Formula	Space group	Case	Functional	Result	experiment
tetragonal AlTi<sub>8</sub>C<sub>4</sub>	#87	-	r2SCAN	shear modulus 73 GPa; elastic modulus (E) 190 GPa	-
monoclinic TbCl2F	C2/c, monoclinic	-	PBEsol	PBEsol E<sub>g</sub> of the non-f bands at the Hubbard-I valence 4.8 eV	-
orthorhombic CdAsP	#33	carriers: holes	HSE06 with spin-orbit coupling where it matters, averaged at 300 K, over all directions	average effective mass of holes with the HSE06 hybrid functional 0.76 mₑ	-
rhombohedral BaSeF<sub>6</sub>	#166	-	HSE06	calculated direct band gap 5.57 eV; calculated band-gap energy (incl. SOC) 5.37 eV	-
orthorhombic LaAsS	#62	-	r2SCAN	shear modulus 48 GPa; elastic modulus (E) 118 GPa	-
monoclinic Co<sub>2</sub>LiP<sub>5</sub>O<sub>15</sub>	#7	-	r2SCAN+U	V/N 11.9 A^3/atom	-
Mn5Co	Cmmm	-	r2SCAN	specific surface energy of the easiest face in its most favourable termination 1.56 J/m2; Φ (lowest-energy face, lowest-energy termination) 4.36 eV	-
LiNbO3-type TiMgO<sub>3</sub>	-	-	r2SCAN	V/N 10.2 A^3/atom	TiMgO3 (R-3): volume = 10.26 Å³/atom (diffraction)
NiSnF4	P-1	-	HSE06	calculated direct band gap 4.56 eV; calculated density 5.01 g/cc; formation energy ΔE<sub>cp</sub> relative to the most competing phases 32 meV/atom	-
monoclinic Co<sub>3</sub>FeB<sub>4</sub>	#6	double counting: fixed, kelvin: 600	r2SCAN+DMFT at 600 K with a fixed double counting	relative DMFT spectral weight of the magnetic ions at the poorer gap edge (taken as 0 for no gap or a gap set by a wide band) 0.00 %	-
TlCaHfF7	Cmcm	-	r2SCAN	energy of adsorption of CO using the density functional chosen for this attempt -0.28 eV; CO bond length after adsorption 1.124 Å	-
Fe5Al2Si	I4/mmm	-	r2SCAN	maximum on-site magnetic moment 2.60 Bohr magnetons; J<sub>s</sub> 0.00 T; absolute DOS spin polarization at E<sub>F</sub> 0.00 %; FM stabilisation energy against the most favourable competing order -31 meV per magnetic atom	-
BaCu2Sb2	P4/nmm	(100) surface	r2SCAN	work function φ 3.87 eV	-
monoclinic PbRhSr	#12	-	r2SCAN	magnetic moment 0.00 μB per atom	-
triclinic CrCd<sub>7</sub>Hg<sub>8</sub>Te<sub>8</sub>S<sub>8</sub>	#1	anion: S	r2SCAN+rVV10	hydrolysis reaction energy ΔE for H<sub>2</sub>S generation -0.22 eV per H₂O	-
BaHgO2	R-3m	-	HSE06	calculated direct band gap 3.99 eV; calculated band-gap energy (incl. SOC) 3.91 eV	-